Calculated properties

higher manganese silicide Mn4Si7, +1.6% uniaxial strain along [001] by HISS => CBM effective mass 1.18 m₀
orthorhombic InCdBr3 (Pnma, No. 62) by r²SCAN+rVV10 (remark: doubtful: it includes the strain energy of another functional's geometry) => heat of formation -1.1 eV atom⁻¹
Zr5In2Sn (I4/mmm) by TM => near-Fermi-level density of states (DOS, window half-width ≈ 0.2 eV) 0.877 states/eV per atom
anatase-type ZrO2 (I41/amd) by GGA-PBEsol => average volume per atom 14 Å³ per atom [lab value: ZrO2 (P21/c): volume 11.70 Å³/atom (diffraction)]
chalcopyrite InCuTe2 by r²SCAN => heat of formation -0.4 eV atom⁻¹ [lab value: formation enthalpy -107.1 kJ/mol]
cubic ordered Zn0.25Hg0.75Te (P-43m, No. 215) by GGA-PBEsol => average volume per atom 33 Å³ per atom
Cs4Mg2SnSi (Amm2) by HSE => theoretical smallest valence-to-conduction band gap at the same k-point 0.670 eV
tetragonal CdK2Cl2Br2 (I4/mmm, No. 139) by SCAN => heat of formation -1.8 eV atom⁻¹
trigonal Ho2CN2O2 (P-3m1, No. 164), at 20 GPa by CAM-B3LYP => theoretical bandgap energy 8.1 eV
Pt2Au3 (I4/mmm) by GGA-PBEsol => ρ 20.17 g/cm^3, average nearest-neighbor distance ⟨d_NN⟩ 2.822 angstrom, unit cell dimension a 2.822 angstrom, cell parameter along the c axis 20.28 angstrom, average distance from the Au site to its 12 nearest neighbors 2.844 angstrom
cubic Sc3GeN (Pm-3m, No. 221) by N12 => heat of formation -1.1 eV atom⁻¹
cubic Pt7Zr4Ge6 (Im-3m, No. 229), at 2.5 GPa by r²SCAN => unit cell dimension a 8.279 angstrom, ρ 12.68 g/cm^3, average nearest-neighbor distance ⟨d_NN⟩ 2.665 angstrom